Simulation summary

According to r2SCAN+rVV10, the (100) surface of Sn3Br4F8 (space group P21/c) has an IE (semilocal DFT) of 7.61 eV and an electron affinity (semilocal DFT) of 5.61 eV.
According to r2SCAN+rVV10, the (120) facet of Ag<sub>8</sub>Na<sub>2</sub>O<sub>20</sub>Rb<sub>5</sub>V<sub>5</sub> (space group I-4) (against: CdTe) has an IE (semilocal DFT) of 5.38 eV and an electron affinity (semilocal DFT) of 3.48 eV.
According to r²SCAN, the (001) facet of GeMo<sub>2</sub>Nb<sub>2</sub>S<sub>8</sub> (space group Cmce) (against: TiO2) has an IE (semilocal DFT) of 4.80 eV and an electron affinity (semilocal DFT) of 4.10 eV.
According to r²SCAN, the (31-2) facet of Ag<sub>5</sub>F<sub>4</sub>I (space group C2/m) (remark: about 0.4 eV more on a face of like energy; the crystal distorts in a learned potential) has an IE (semilocal DFT) of 5.49 eV and an electron affinity (semilocal DFT) of 5.04 eV.
At the r2SCAN+rVV10 level, the (001) surface of Cs2SiAs2 (space group Ibam) (atoms: as cut) shows an IE (semilocal DFT) of 3.78 eV and an electron affinity (semilocal DFT) of 2.40 eV.
According to r2SCAN+rVV10, the (0001) facet of CdClHO (space group P-3m1) has an IE (semilocal DFT) of 8.24 eV and an electron affinity (semilocal DFT) of 5.68 eV.
At the r²SCAN level, the (110) facet of O<sub>2</sub>Ti (space group C2/m) shows an IE (semilocal DFT) of 7.67 eV and an electron affinity (semilocal DFT) of 4.73 eV. Experiment gives O2Ti (P42/mnm) an ionisation energy of 8.2 eV ((110) face). Experiment gives O2Ti (phase not stated) an electron affinity of 4.8 eV (single crystal, (110) face, derived from measured work function minus bulk Fermi level depth, UPS and conductivity).
At the r2SCAN+rVV10 level, the (001) surface of KLiMgTe2 (space group I-4m2) (against: InP) shows an IE (semilocal DFT) of 3.52 eV and an electron affinity (semilocal DFT) of 0.71 eV.
According to r2SCAN+rVV10, the (110) facet of Cs<sub>2</sub>GeMgTe<sub>4</sub> (space group I-42m) has an IE (semilocal DFT) of 3.15 eV and an electron affinity (semilocal DFT) of 2.08 eV.
At the r2SCAN+U+rVV10 level, the (0001) facet of AsNiO<sub>7</sub>Re (space group P-3) shows an IE (semilocal DFT) of 9.22 eV and an electron affinity (semilocal DFT) of 5.73 eV.
At the r2SCAN+D3 level, the (100) surface of Cs3CaMgZnAs3 (space group Aem2) shows an IE (semilocal DFT) of 1.48 eV and an electron affinity (semilocal DFT) of 0.11 eV.
At the r2SCAN+rVV10 level, the (100) surface of Sr3AlO4F (space group I4/mcm) (remark: about 3.0 eV less on a face of like energy) shows an IE (semilocal DFT) of 4.29 eV and an electron affinity (semilocal DFT) of -0.81 eV.